{"formula": "ordered Hf0.5Zr0.5S2", "case": "2D form", "xc": "WC", "calculated minimum direct band gap [eV]": 1.170}
{"formula": "FeNiHf2O6", "sg": "R3, #146", "case": "biaxial ε∥ = +4.5%, (0001) plane", "xc": "SevenNet-0 (machine-learned potential)", "energy relative to the unstrained structure [meV/atom]": 37.80, "mean biaxial stress (tension positive) [GPa]": 11.63}
{"formula": "InGaO3", "sg": "Cm, #8", "xc": "SevenNet-0 (machine-learned potential)", "V/N [Å³ per atom]": 12.7, "measured": "InGaO3 (P63/mmc): volume 11.42 Å³/atom (diffraction)"}
{"formula": "niobium phosphide", "sg": "I41md, #109", "xc": "r2SCAN", "cell parameter a [Å]": 3.336, "cell length c [Å]": 11.46, "ρ [g cm⁻³]": 6.452, "mean nearest-neighbour (NN) spacing [Å]": 2.539, "measured": "a = 3.334, c = 11.373 Å (single crystal, single-crystal X-ray diffraction), density 6.54 g/cm³ (tetragonal, theoretical density)"}
{"formula": "α-tin monoselenide", "sg": "Pnma, #62", "case": "strained +3.6% in shear between [001] and [100]", "xc": "rev-vdW-DF2", "calculated minimum direct band gap [eV]": 0.804, "measured": "unstrained SnSe (Pnma): smallest direct gap 1.3 eV"}
{"formula": "HfSiC2", "sg": "R3m, #160", "xc": "PET-OMat-S (machine-learned potential)", "incompressibility [GPa]": 159}
{"formula": "CO2", "sg": "Fd-3m", "xc": "LDA", "lowest zone-center optical phonon frequency (negative if imaginary) [cm⁻¹]": -406.8, "mean high-frequency relative permittivity": 2.863, "n_avg (long-wavelength limit, mean over directions)": 1.692, "Δn (ne − no)": 0.000, "measured": "CO2 (cubic): refractive index 1.4 (at 589 nm, solid CO2)"}
{"formula": "BN", "sg": "F-43m", "case": "+1.5% uniaxial strain along [111]", "xc": "LDA", "remark": "without LO-TO splitting", "highest-frequency Γ mode without LO–TO splitting [cm⁻¹]": 1075, "measured": "unstrained BN (zinc blende, F-43m): highest zone-centre phonon 1055 cm⁻¹ (UV Raman)"}
{"formula": "RuCoIrSi6", "sg": "P3m1", "xc": "PET-OMat-S (machine-learned potential)", "remark": "without LO-TO splitting", "highest-frequency Γ mode without LO–TO splitting [cm⁻¹]": 350}
{"formula": "Au3PdSn4", "sg": "P2/m, #10", "xc": "PET-OMat-S (machine-learned potential)", "V/N [Å³ per atom]": 23.0}
{"formula": "CrFeBr4", "case": "2D form", "xc": "PBE", "remark": "not the ground state", "DOS at the Fermi level [states/eV per atom]": 0.984, "degree of spin polarisation around EF [%]": -1.41, "maximum spin magnetic moment on a single atom [μ_B]": 3.365}
{"formula": "aluminium chloride", "sg": "C2/m, #12", "case": "biaxial ε∥ = -2%, (001) plane", "xc": "PBE+D3(BJ)", "V/N [Å³ per atom]": 21.5, "measured": "unstrained AlCl3 (C2/m): volume 22.09 Å³/atom (diffraction)"}